DFT results

When BeGeN2 in Pna21 is calculated with HSE06 with spin-orbit coupling where it matters, over all directions, the electron effective mass is 0.38 mₑ.
We ran r2SCAN+rVV10 on the Nb₂₁S₈ (130) surface in I4/m, #87 and found that its γ_surf is 2.0 J m-2.
We ran r2SCAN meta-GGA on MoW₄ in I4/m, #87 and found that its mean energy for a set of vacant lattice sites is 3.51 eV.
When CdCu₂SiTeSe₃ in Cm, #8 is calculated with the study of doping limits (r2SCAN, against HSE06's band edges), the n-type doping limit (E_CBM − E_F) is 0.616 eV and the p-type doping limit above the VBM is 0.03 eV.
When Ti₃₂CuO₄N₁₂ in R-3m, #166 (NM calculation) is calculated with r2SCAN meta-GGA, the mass per unit volume is 4.95 g/cm^3, the crystal binding energy relative to isolated atoms is 5.93 eV atom⁻¹ and the Fermi-level density of states is 0.738 per eV per atom.
When Zr9W4B in P63/mmc is calculated with r2SCAN meta-GGA, the G-modulus is 55 GPa and the elastic modulus is 146 GPa.
When Ir₃MnY₂ in P6₃/mmc, #194 is calculated with r2SCAN meta-GGA, the mass per unit volume is 12.59 g/cm^3, the E_hull (compound itself excluded from the hull) is 18 meV per atom, the crystal binding energy relative to isolated atoms is 6.28 eV atom⁻¹ and the Fermi-level density of states is 0.65 per eV per atom.
When NbCaN₂ in R-3m, #166 is calculated with r2SCAN meta-GGA, the formation energy from the elements is -1.4 eV atom⁻¹.
We ran r2SCAN+rVV10 on Ruddlesden-Popper Ti₃Ca₄O₁₀ and found that its formation energy from the elements is -3.5 eV atom⁻¹. Experimentally, Ti3Ca4O10 (Pbca) has a formation enthalpy of -5671.8 kJ/mol (orthorhombic, 298 K).
When Sn₂Zn₂AsP₃ in C2, #5 is calculated with r2SCAN meta-GGA, the bulk modulus B is 71 GPa.
We ran r2SCAN+rVV10 on L10 GaTi and found that its volume per atom is 15 A^3/atom.
When Ag2HgGeTeS3 in Cm is calculated with HSE06 hybrid DFT, the theoretical band gap is 0.8 eV.
We ran r2SCAN+U on MnTm₂Ge₄O₁₂ in Cmme, #67 (remark: 4f levels left out) and found that its theoretical band gap is 2.3 eV.
When the PtNbSi (112) surface in Pnma, #62 is calculated with r2SCAN meta-GGA, the γ_surf is 2.0 J m-2.
We ran r2SCAN meta-GGA on the SnZn₂SiN₄ (010) surface in Pmn2₁, #31 and found that its ionization energy is 5.4 eV.
When CrMoC in P2₁/c, #14 is calculated with r2SCAN meta-GGA, the net spin moment is 0.0 μB/atom.
When GdMnO3 in Pnma is calculated with r2SCAN+U+rVV10, the theoretical band gap is 0.4 eV. In experiments on it, the band gap is 1.2 eV (UV-visible absorption).
We ran r2SCAN meta-GGA on the Cu₃Pt₂Sm (21-31) surface in P6/mmm, #191 and found that its γ_surf is 1.6 J m-2.
We ran a hydrogen-like model (on r2SCAN+rVV10's band mass) on interstitial Cu in Hg2CdTe3 in Cc (remark: a hydrogen-like estimate) and found that its position of the defect's donor level below E_CBM is 0.00 eV and its trap depth of the deepest defect level, relative to the nearest band edge is 0.00 eV.
We ran r2SCAN meta-GGA on interstitial F in orthorhombic Fe3B in Pnma and found that its binding energy E_b of one inserted F atom is -0.39 eV, its relaxation volume of one F interstitial is 11.7 Å³ and its M_tot(host cell + one F atom) − M_tot(host cell) is 1.25 μB.
We ran r2SCAN meta-GGA on the Zn₃Ti₃C (110) surface in Fd-3m, #227 and found that its work function is 3.9 eV.
When Y₃Gd₅O₁₂ in C2/c, #15 is calculated with r2SCAN meta-GGA, the volume per atom is 15 A^3/atom.
We ran r2SCAN+U on Mo₈Ga₇NiO₃₂ in Fmm2, #42 and found that its mass per unit volume is 5.94 g/cm^3 and its E_hull (compound itself excluded from the hull) is 33 meV per atom.
We ran r2SCAN meta-GGA on TaLu₃O₇ in C222₁, #20 and found that its net spin moment is 0.0 μB/atom.